First-principles data

With optB88-vdW, we obtain for Pb5SSe2Te2 [R3m, #160] ((0001) plane strained biaxially by -1.2%) a theoretical band gap of 0.54 eV.
With GGA-PBE, we obtain for Al4As5Ga2N [P3m1, #156] (at the lattice parameters of Ga2Al4NP5) a theoretical band gap of 0.00 eV.
Calculations on CClLaN2 [P21/m, #11] ((001) plane strained biaxially by +4.5%) with optB88-vdW yield a theoretical band gap of 3.07 eV.
In the lab, HfSiO4 (amorphous) shows a band gap of 6.0 eV. Calculations on HfSiO4 [F-43m] with r2SCAN+SOC yield a theoretical band gap of 5.35 eV.
Calculations on Sr2TiSnO6 (strontium titanium tin oxide) [P4/mmm, #123] with HSEsol yield a theoretical band gap of 3.42 eV.
Calculations on LiAgCl2 (lithium silver chloride) [P4/mmm, #123] with HSE yield a theoretical band gap of 3.55 eV.
Calculations on Zr5Bi3As (zirconium bismuth arsenide) [P63/mcm, #193] with GGA-PBE yield a theoretical band gap of 0.00 eV.
With HSE, we obtain for Bi2Sb4Te9 [P-3m1, #164] a theoretical band gap of 0.47 eV.
Calculations on HfS2Se2Sn [P3m1, #156] with rVV10 yield a theoretical band gap of 0.58 eV.
Calculations on Hf2WMo3N6 (hafnium tungsten molybdenum nitride) [P3m1, #156] (at 2 GPa) with r²SCAN yield a theoretical band gap of 0.00 eV.
In the lab, unstrained InSb (sphalerite, F-43m) shows a band gap of 0.17 eV (300 K, direct). Calculations on InSb-I (under uniaxial strain of -1.2% in the [111] direction) with rev-vdW-DF2 yield a theoretical band gap of 0.00 eV.
With r2SCAN+rVV10, we obtain for HgZnOS [P3m1] a theoretical band gap of 0.00 eV.
Calculations on CuCd intermetallic [Pm-3m, #221] with PBEsol+SOC yield a theoretical band gap of 0.00 eV.
Calculations on Ga4AlP5 (gallium aluminum phosphide) [Imm2, #44] ((010) plane strained biaxially by -1%) with GGA-PBE yield a theoretical band gap of 1.53 eV.
Calculations on calcite-type CMnO3 (AFM, alternating (0001) planes) with PBE+U yield a theoretical band gap of 3.99 eV.
With HSE06@PBE, we obtain for Al3Ga5N8 (aluminum gallium nitride) [Pmm2, #25] a theoretical band gap of 2.65 eV.
With GGA-PBE, we obtain for Cd2GeO8PbZn2 [Pmm2, #25] (shear strain of +1.5% between the [100] and [010] directions) a theoretical band gap of 0.15 eV.
With HSE, we obtain for O8SiTi3 [C2/m, #12] a theoretical band gap of 2.99 eV.
Experiment gives I6PtRb2 (Fm-3m) an optical gap of 1.33 eV (powder). Calculations on vacancy-ordered double perovskite I6PtRb2 with GGA-PBEsol yield a theoretical band gap of 0.35 eV.
Calculations on TaPtNi2Si4 (tantalum platinum nickel silicide) [Pm, #6] with revTPSS yield a theoretical band gap of 0.00 eV.
With PBE+D3(BJ), we obtain for InGa3Se3S [P3m1] a theoretical band gap of 0.58 eV.
With r²SCAN, we obtain for Ru2Si (ruthenium silicide) [Pnma, #62] ((100) plane strained biaxially by +1%) a theoretical band gap of 0.00 eV.
With LDA+U, we obtain for CuBiBr2I2 [P2/m] (at 4.5 GPa) a theoretical band gap of 0.97 eV.
Calculations on GeS2Sn [P4mm, #99] with HSE06@PBE yield a theoretical band gap of 0.64 eV.
In the lab, AlAs (F-43m) shows a band gap of 2.17 eV (300 K). Calculations on rock-salt AlAs [Fm-3m] with revPBE+D3(BJ) yield a theoretical band gap of 0.00 eV.
Calculations on Cd2Hg2STe3 [Pm, #6] ((100) plane strained biaxially by -2.4%) with PW91 yield a theoretical band gap of 0.00 eV.
Calculations on KAuS5 (potassium gold sulfide) [Ibam, #72] (shear strain of +3.6% between the [010] and [001] directions) with GGA-PBE yield a theoretical band gap of 1.79 eV.
Experimentally, AsGa (F-43m) has a band gap of 1.42 eV (cubic, direct). With r2SCAN0, we obtain for ZB AsGa a theoretical band gap of 1.81 eV.
With HSE06@PBE, we obtain for S3SeZr2 [P3m1, #156] a theoretical band gap of 1.36 eV.
Calculations on LiBaGaP2 (lithium barium gallium phosphide) [I-4m2, #119] with GW (G₀W₀@PBE) yield a theoretical band gap of 0.93 eV.
With revPBE, we obtain for RuPd2NiSi4 [Pm] a theoretical band gap of 0.00 eV.
With HSE06@PBE, we obtain for Na3SbO4 [P-43n] (-2% biaxial strain in the (111) plane) a theoretical band gap of 4.06 eV.